Computed values

wurtzite boron arsenide in P6_3mc by LDA -> atomic volume 13.3 Å3/atom; vs experiment: BAs (F-43m): volume 13.63 Å³/atom (diffraction)
tetragonal Mn3PdN in P-4m2, using the Mn3AgN cell parameters by r2SCAN -> electronic DOS in a window of about ±0.4 eV centered on the Fermi energy 0.409 states/eV per atom, largest local magnetic moment (spin contribution) 3.739 μ_B